r2SCAN+D4 predicts that LaCuOSe (space group P4/nmm) has a lattice parameter a of 4.044 Å and a cell length c of 8.760 Å. When it is measured, a = 4.067, c = 8.801 Å.

LAK predicts that rock-salt YbS has a V/N of 22.3 Å³ per atom. Experimentally, it has a volume of 22.87 Å³/atom (diffraction).